* WMoC2 in Pmm2, +1.6% uniaxial strain along [010]: r2SCAN meta-GGA lattice parameter a 2.826 Å, lattice parameter b 2.963 Å, unit-cell edge length c 5.024 Å, mass per unit volume 11.99 g/cc, mean NN distance 2.197 Å, distance from tungsten to the closest atom in its first coordination shell 2.188 Å
* TlInS2-III: LAK theoretical energy gap 0.79 eV [measured: TlInS2 (C2/c): band gap = 2.2 eV (indirect)]
* rhombohedral MoS2, biaxially strained by +1.5% in the (0001) plane: DFT-LDA elastic strain energy 6.418 meV per atom, average in-plane stress (tensile positive) 4.239 GPa
* anatase TiO2 in I41/amd, -0.5% uniaxial strain parallel to [110]: DFT (PBE) V/N 11.7 Å³/atom [measured: unstrained TiO2 (I41/amd): volume = 11.17 Å³/atom (diffraction)]
* I2 Na1 Tl1 in P4/mmm: MACE-MPA-0 (machine-learned potential) (remark: without LO-TO splitting) highest phonon wavenumber at q = 0 (without LO–TO splitting) 117 1/cm
* Ag4In2SnSb in Pmm2, at 3 GPa: PBE+D3 V/N 21.1 Å³/atom
* S6 Sn2 Zr1, freestanding sheet: DFT (PBEsol) EA 5.78 eV
* Mg1 O2 in Fm-3m: revTPSS density of electronic states g(E) within roughly 0.2 eV on either side of the Fermi level 1.103 states/eV per atom, avg. Fermi velocity vF 3.872 10⁵ m/s
* Ba2 O6 Pb1 Zr1 in Fm-3m, biaxially strained by -1% in the (001) plane: PET-OMat-S (machine-learned potential) V/N 15.5 Å³/atom
* Mo1 Se1 Te1 in P-6m2: DFT-LDA (remark: doubtful) electron effective mass m* 0.46 m₀
* Ga1 Zn1 in P-6m2: PET-OMAD-S (machine-learned potential) (remark: doubtful: it relaxed to a cell whose proportions differ from the given one's by over 8%) V/N 16.1 Å³/atom
* Ba1 Cl1 N1 Sn1 in R3m: PW91 theoretical smallest valence-to-conduction band gap at the same k-point 1.643 eV
* Ba1 Hf2 O6 Sr1 in P4/mmm: CHGNet 0.3.0 (machine-learned potential) bulk modulus 157 GPa
* bcc Au: SCAN density of electronic states g(E) within roughly 0.2 eV on either side of the Fermi level 0.272 states/eV per atom, avg. Fermi velocity vF 14.69 10⁵ m/s, C11 169.1 GPa, C12 173.9 GPa, C44 61.48 GPa
* ordered SnSe0.5Te1.5 in P3m1: r²SCAN+rVV10 density of electronic states g(E) within roughly 0.2 eV on either side of the Fermi level 0.493 states/eV per atom
* cubic SrTiO3 in Pm-3m, (110) plane strained biaxially by +2%, remaining dimensions unchanged: DFT (PBE) elastic strain energy 11.33 meV per atom, average in-plane stress (tensile positive) 7.424 GPa